First-principles data

Task: estimate the PET-OMAD-S+D3(BJ) (machine-learned potential) result for C<sub>3</sub>H<sub>7</sub>NO<sub>2</sub> (P-1).
Answer: volume per atom 8.8 Å^3/atom
As measured, C3H7NO2 (P-1) has a volume of 9.91 Å³/atom (diffraction).

Q: What does r2SCAN meta-GGA give for Sc4PAsBi2 (P2/m)?
A: The volume per atom is 23.2 Å^3/atom.

Q: What does r2SCAN meta-GGA give for Cu2LaYS4 (I-4m2)?
A: The volume per atom is 20.6 Å^3/atom.

Task: estimate the r2SCAN meta-GGA result for Pb<sub>3</sub>Sn<sub>2</sub>SSe<sub>4</sub> (R3m).
Answer: volume per atom 28.0 Å^3/atom

Task: estimate the r2SCAN meta-GGA result for Pd<sub>7</sub>Ag<sub>4</sub> intermetallic (C2/m).
Answer: volume per atom 15.7 Å^3/atom

Task: estimate the DFT (PBEsol) result for SrAuCu<sub>4</sub> intermetallic (P-6m2).
Answer: volume per atom 16.6 Å^3/atom

Q: What does MS1 give for MgS (F-43m)?
A: The volume per atom is 22.8 Å^3/atom.
Experiment gives MgS (Fm-3m) a volume of 17.61 Å³/atom (diffraction).

Task: estimate the PET-OMat-S (machine-learned potential) result for RuPtCuAl<sub>3</sub> intermetallic (Pmm2).
Answer: volume per atom 16.6 Å^3/atom